{"formula": "CaB₂HfO₆", "sg": "R3̄c", "xc": "SevenNet-l3i5 (machine-learned potential)", "G_Hill [GPa]": 44.74, "polycrystalline Young's modulus (Hill) [GPa]": 118.3, "elastic stiffness coefficient c11 [GPa]": 227.2, "elastic stiffness coefficient c12 [GPa]": 76.38, "elastic stiffness coefficient c13 [GPa]": 67.41, "elastic stiffness coefficient c33 [GPa]": 144.4}
{"formula": "niobium vanadium carbide (Nb₅VC₆)", "sg": "P3̄m1", "xc": "PBEsol", "ΔE_f [eV/atom]": -0.59}
{"formula": "Mg-Pb compound MgPb₅", "sg": "P6̄2m", "xc": "HSE06", "calculated energy gap [eV]": 0.00}
{"formula": "AlN", "sg": "F-43m", "case": "at 16 GPa", "xc": "HSE06", "calculated lowest direct bandgap [eV]": 6.234, "measured": "AlN (F-43m): smallest direct gap = 5.93 eV (film, spectroscopic ellipsometry)"}
{"formula": "TaTi₃Si₂Ge₂", "sg": "Pm", "xc": "PBEsol", "remark": "without LO-TO splitting", "top zone-centre optical mode [1/cm]": 397}
{"formula": "rubidium potassium gold arsenide (RbKAuAs)", "sg": "Ama2", "xc": "r2SCAN", "ρ_calc [g/cm^3]": 5.256, "nearest-neighbor distance averaged over all atoms [angstrom]": 2.974, "unit-cell parameter a [angstrom]": 6.400, "lattice parameter b [angstrom]": 7.664, "c-axis length [angstrom]": 10.21, "shortest Au–X distance (X any atom) [angstrom]": 2.504}
{"formula": "Ga₅N₂P₂As", "sg": "R3m", "xc": "HSE06", "calculated energy gap [eV]": 0.00}
{"formula": "Ga₄Al₂BP₇", "sg": "R3m", "xc": "r2SCAN0", "calculated energy gap [eV]": 2.30}
{"formula": "LuCu4In", "sg": "F-43m", "xc": "r2SCAN+SOC", "electronic density of states near the Fermi level (within about 0.2 eV) [states/eV per atom]": 0.102}
{"formula": "Rh-Ni-Cu compound RhNiCu₆", "sg": "P4/mmm", "xc": "PBEsol", "lowest zone-center optical phonon frequency (negative if imaginary) [1/cm]": 122.0, "phonon-limited basal-plane resistivity at 300 K [micro-ohm cm]": 7.538, "ρ_ph(300 K) along c [micro-ohm cm]": 6.828, "electron-phonon mass enhancement parameter λ": 0.173, "electron MFP at 300 K [nm]": 13.51}
{"formula": "bcc tantalum", "case": "uniaxial strain ∥ [001]: +2%", "xc": "EAM (force field)", "strain energy per atom [meV per atom]": 3.466, "uniaxial normal stress (compression negative) [GPa]": 3.204}
{"formula": "TiSe", "sg": "Pm-3m", "xc": "PBEsol", "electronic density of states near the Fermi level (within about 0.4 eV) [states/eV per atom]": 0.732}
{"formula": "Sr-Au compound Sr₂Au", "sg": "I4/mmm", "xc": "rMS-RPBEl", "ΔE_f [eV/atom]": -0.48}
{"formula": "Al₄BN₅", "sg": "R3m", "xc": "PBEsol", "lowest zone-center optical phonon frequency (negative if imaginary) [1/cm]": 129.0}
{"formula": "spinel zinc gallate", "case": "uniaxial strain ∥ [111]: -1.5%", "xc": "LC-ωPBE", "calculated energy gap [eV]": 9.91}
{"formula": "Ga₂AlP₂As", "sg": "I4̄m2", "case": "ε_biax = -0.75% in the (001) plane", "xc": "r2SCAN+D3(BJ)", "volume [A^3/atom]": 20.9}
{"formula": "In2BiSbSe4", "sg": "P2/m", "xc": "PBEsol", "volume [A^3/atom]": 26.7}
{"formula": "magnesium zinc oxide (MgZn₂O₃)", "sg": "P3m1", "case": "ε_biax = +2% in the (0001) plane", "xc": "PET-OMAD-S+D3(BJ) (machine-learned potential)", "orientation-averaged phonon thermal conductivity at 300 K [W/(m K)]": 33.59, "κ_L perpendicular to c at 300 K [W/(m K)]": 36.80, "c-axis phonon thermal conductivity κ_ph at T = 300 K [W/(m K)]": 27.16, "directionally averaged lattice thermal conductivity at 300 K without isotope scattering [W/(m K)]": 36.05}
{"formula": "CdZn4SeTe4", "sg": "R3m", "xc": "HISS", "electron effective mass [m0]": 0.16}
{"formula": "scandium indium aluminum nitride (ScIn₂AlN₄)", "sg": "Amm2", "case": "at a pressure of 15 GPa", "xc": "LDA", "calculated lowest direct bandgap [eV]": 1.767}
{"formula": "potassium hafnium hydride (K₂HfH₆)", "sg": "P6̄2m", "xc": "WC", "volume [A^3/atom]": 12.2}
{"formula": "marcasite-type iron diselenide", "case": "at a pressure of 4 GPa", "xc": "PBEsol", "volume [A^3/atom]": 15.5, "measured": "FeSe2 (Pnnm) at ambient pressure: volume = 16.52 Å³/atom (198 K, diffraction)"}
{"formula": "W-V-Pd compound WVPd₄", "sg": "P4/mmm", "xc": "PBEsol", "bulk resistivity at room temperature [micro-ohm cm]": 12.7}
{"formula": "aluminum gallium oxide (Al₃GaO₄)", "sg": "P1", "xc": "RPA@r2SCAN", "ΔH_mix relative to GaO (Imm2) and AlO (Imm2) [meV per atom]": -21.57}